In2BP3O12 (P63/m) was studied in optB86b-vdW, where its calculated minimum direct band gap equals 4.01 eV.
Within PBE0, diamond-cubic Ge (Fd-3m) is found to have a V/N of 22.9 A^3/atom. In experiments on Ge (Fd-3m), the volume is 22.63 Å³/atom (298 K, diffraction).
Within RPBE, 2H-molybdenum diselenide (P6$_{3}$/mmc) (remark: it relaxed far from the starting structure) is found to have a formation enthalpy of -0.62 eV atom⁻¹. When it is measured, the formation enthalpy is -234.2 kJ/mol (powder, 298.15 K, fluorine-combustion calorimetry).
B2 ZrCo (Pm-3m) was studied in r2SCAN, where its magnetization M equals 0.48 μ_B/atom.
Within HSEsol, double perovskite Ca$_{2}$AlNbO$_{6}$ is found to have a unit cell dimension a of 5.313 Å, a unit cell dimension b of 5.381 Å, a c-axis lattice parameter of 9.217 Å and an interaxial angle β of 125.07 °. In experiments on it, a = 5.377, b = 5.416 Å (295 K, neutron powder diffraction, on the paper's own axes).
Within AM05, C14 TiCr$_{2}$ (P6$_{3}$/mmc) is found to have a C$_{33}$ of 312 GPa, a C$_{44}$ of 62.1 GPa and a C$_{66}$ of 94.5 GPa.
Na2Mg(CO3)2 (R-3) was studied in vdW-DF3-opt2, where its unit cell dimension a equals 4.943 Å and its c-axis lattice parameter equals 16.263 Å. When it is measured, a = 4.946, c = 16.422 Å (diffraction).
matlockite-type strontium fluorochloride was studied in BEEF-vdW, where its V/N equals 21.0 A^3/atom. Experimentally, SrClF (P4/nmm) has a volume of 19.74 Å³/atom (diffraction).